Calculations on a two-dimensional (2D) nanosheet of In1 S1 Sc1 Te2 (bilayer, twist angle 180°, S above subsurface Te) with PBE+D2 yield a calculated energy gap of 0.28 eV.
Calculations on a sheet of HfSe2 (two layers, turned 180°, Se over a deeper Se) with HSE06+D3(BJ)-ATM yield a calculated energy gap of 1.09 eV.
With HSE06@PBE, we obtain for a two-dimensional (2D) nanosheet of As1 Br1 Zr1 (two monolayers stacked with a 180° twist, arsenic above arsenic) a calculated energy gap of 1.49 eV.
Calculations on In2 P1 Sb1 (P-4m2, #115) with DFT-PBEsol yield a calculated energy gap of 0.00 eV.
Calculations on a two-dimensional (2D) nanosheet of molybdenum(IV) sulfide (two monolayers stacked with a 180° twist, sulfur above sulfur) with HSEsol yield a calculated energy gap of 2.16 eV.
In the lab, AgCl (Fm-3m) shows a band gap of 3.0 eV. With PBE0@PBE, we obtain for rock-salt AgCl (Fm-3m) a calculated energy gap of 3.12 eV.
As measured, Mo1 S1 Se1 (P3m1) has a band gap of 1.96 eV (film, 1 layer, 13 K, scanning tunnelling spectroscopy). With GW (G₀W₀@PBE), we obtain for Mo1 S1 Se1 (P6₃mc, #186) a calculated energy gap of 1.07 eV.
With HSE06@PBE, we obtain for Al1 Ga1 N2 (P3m1, #156) (1:1 superlattice) a calculated energy gap of 4.20 eV.
With r2SCAN+rVV10, we obtain for Ni7 Sn4 (P-6m2, #187) a calculated energy gap of 0.00 eV.
With WC, we obtain for Ge1 Si1 Ti1 V1 (Pmmn, #59) (1:1 superlattice) a calculated energy gap of 0.00 eV.
Calculations on a two-dimensional (2D) nanosheet of lead dibromide (parallel bilayer, Br-on-Br stacking) with HSE06@PBE yield a calculated energy gap of 3.52 eV.
Calculations on C1 Ge3 Pb1 Si2 Sn1 (Pm, #6) (2:2 superlattice) with SCAN yield a calculated energy gap of 0.00 eV.
As measured, AgGaS2 (I-42d) has a band gap of 2.55 eV (chalcopyrite). Calculations on chalcopyrite AgGaS2 (I-42d) with HSE06@PBE yield a calculated energy gap of 2.03 eV.
With PBE0@PBE, we obtain for a sheet of Ge2Sb2S5 (two layers, turned 180°, S over S) a calculated energy gap of 1.46 eV.
With DFT-PBEsol, we obtain for Cd2 S1 Se2 Sn2 Te1 (Pmm2, #25) (2:2 superlattice) a calculated energy gap of 0.00 eV.
Calculations on a two-dimensional (2D) nanosheet of zirconium nitride bromide (parallel bilayer, Br-on-N stacking) with DFT (LDA) yield a calculated energy gap of 1.50 eV.
With SCAN, we obtain for As1 Ga2 In2 Sb3 (Pm, #6) (2:2 superlattice) a calculated energy gap of 0.00 eV.
As measured, YScO3 (phase not stated) has a band gap of 5.8 eV (film, co-sputtered on Ge). Calculations on yttrium orthoscandate (P6₃/mmc, #194) with DFT-HSE06 yield a calculated energy gap of 4.91 eV.
With SCAN, we obtain for a sheet of TaSe2 (two layers, turned 180°, Se over Se) a calculated energy gap of 0.00 eV.
With HSE06@PBE, we obtain for a two-dimensional (2D) nanosheet of As1 Cd2 I1 (double layer, 180° relative rotation, I facing a hollow of the other layer) a calculated energy gap of 0.78 eV.
With rev-vdW-DF2, we obtain for a sheet of ZrS2 (two layers, parallel, S over S) a calculated energy gap of 0.96 eV.
With PBE+D3(BJ), we obtain for a two-dimensional (2D) nanosheet of nickel dibromide a calculated energy gap of 0.77 eV.
Calculations on C1 N1 Nb1 Ta1 (P3m1, #156) with DFT-r2SCAN yield a calculated energy gap of 0.00 eV.
With DFT-PBE, we obtain for S1 Se1 Ti1 W1 (P3m1, #156) a calculated energy gap of 0.00 eV.